First-principles data

[GGA-PBE] TiCo2Al(110) surface (space group P4/mmm), slab thickness = 4.2 Å: work function Φ = 4.5 eV
[GGA-PBE] Pd4As3PBr4 (space group P1): mean bond length at the As site for 4-fold coordination = 2.492 Å
[optB88-vdW] Si2CGe (space group P3m1), (11-20) surface, 5.2 Å film: work function Φ = 5.1 eV
[GGA-PBEsol] VSnO4 (space group Cmmm), neutral oxygen vacancy defect (next to 1 Sn and 2 V), simulation box of 24 atoms (remark: doubtful): average DOS within approximately ±0.4 eV of the Fermi level = 0.453 states/eV per atom
[GGA-PBE] GeSi2O6 (space group C222): volume per atom = 15 A^3/atom
[GGA-PBEsol] Mg2SnBr6, neutral tin-on-magnesium antisite in a sheet, simulation box of 27 atoms: electron affinity χ = 3.7 eV
[SevenNet-0 (machine-learned potential)] Ni3PtGeSi3 (space group Pm): shear modulus (VRH average) = 35.87 GPa, aggregate Young's modulus Y (VRH) = 99.60 GPa, maximum phonon frequency at Γ (simulation cell) = 374.5 cm⁻¹, enthalpy of mixing ΔH_mix from the Pm end members Pt4GeSi3 and Ni4GeSi3 = -5.380 meV per atom
[r²SCAN] Li2MgSi (space group P-43m): a-axis length = 6.330 Å
[HSE06@PBE] AlSb (space group F-43m), (110) surface, 8.8 Å film: calculated E_g = 1.3 eV [measured: bulk AlSb (zincblende, F-43m): band gap = 1.6 eV (0 K)]
[GGA-PBE] TaTiO4(010) surface (space group Cmmm), slab thickness = 13.6 Å: mean distance to the closest neighbouring atom = 1.979 Å, distance between the top and bottom atomic planes of the slab = 12.98 Å, minimum atomic pair distance r_min = 1.869 Å
[GGA-PBE] Ga2AlAsSb2 (space group P3m1), (11-20) surface, 4.3 Å film: IP = 5.1 eV
[r²SCAN] CoPdSi2(100) surface (space group P21), slab thickness = 13.8 Å (remark: doubtful: it includes the strain energy of another functional's geometry): specific surface energy = 0.9 J m-2
[PBE+D3] tetragonal CsO2 (space group I4/mmm), (100) surface, 4.5 Å film: work function Φ = 3.5 eV
[GGA-PBE] NiAl, slab model of the (110) surface, ca. 12 Å thick, outermost aluminum exchanged for platinum: work function Φ = 5.1 eV
[DFT-LDA] L12 Fe3Ge(111) surface, slab thickness = 4.2 Å: work function Φ = 4.6 eV
[GGA-PBE] LiGaSe2, slab model of the (11-20) surface, ~8 Å thick, indexed on the ordered crystal's axes: electron affinity χ = 4.4 eV
[PBE0@PBE] Hf2SnS3Se3 (space group Cm): calculated smallest valence-to-conduction band gap at the same k-point = 2.274 eV
[GGA-PBEsol] TiCo(110) surface (space group Pm-3m), slab thickness = 4.2 Å (remark: doubtful): work function Φ = 4.1 eV
[PW91] PbMgSeTe (space group R3m), neutral selenium vacancy defect, 28-atom supercell, referenced to the pure elements: energy of formation = 2.6 eV
[GGA-PBE] CrNbC2 (space group P-6m2): formation energy per atom = 0.0 eV/atom
[PBE+D3(BJ)] CdHg3I8 (space group Pmm2): formation energy per atom = -0.6 eV/atom
[HSE] zinc-blende BP(110) surface, slab thickness = 4.8 Å (remark: doubtful: the step to a band edge, which was taken from another method's bands, may not hold here): electron affinity χ = 5.9 eV
[GGA-PBEsol] TiTaSi4(110) surface (space group F222), slab thickness = 6.2 Å: work function Φ = 4.3 eV
[rSCAN] rock-salt MgO(001) surface, slab thickness = 10.5 Å: electron affinity χ = 1.3 eV [measured: MgO (Fm-3m): electron affinity = 1.2 eV]
[r2SCANh] SrHfO3 (space group Pnma): calculated smallest valence-to-conduction band gap at the same k-point = 5.657 eV [measured: SrHfO3 (Pnma): band gap = 6.1 eV (film, spectroscopic ellipsometry)]
[GGA-PBEsol] Cr2Br5Cl, nanosheet: formation energy per atom = -1.0 eV/atom
[GGA-PBEsol] InGa3P2Sb2 (space group Cm): formation energy per atom = -0.2 eV/atom
[GGA-PBEsol] Sc6GaAlC2 (space group P4/mmm): a-axis length = 4.453 Å, c-axis lattice parameter = 8.908 Å
[GGA-PBE] Al6PAs4Sb (space group P3m1), silicon substitutional on arsenic (site 3 of 4), substituted fraction x = 1/16: substitution energy E_sub = 1.7 eV
[PET-MAD-S 1.6 (machine-learned potential)] WMoO6 (space group Pmma): volume per atom = 14 A^3/atom
[DFT-LDA] HfTi2N3 (space group P-3m1): average DOS within approximately ±0.4 eV of the Fermi level = 0.357 states/eV per atom
[GGA-PBEsol] InScN2 (space group P4/mmm): a-axis length = 3.220 Å, c-axis lattice parameter = 4.607 Å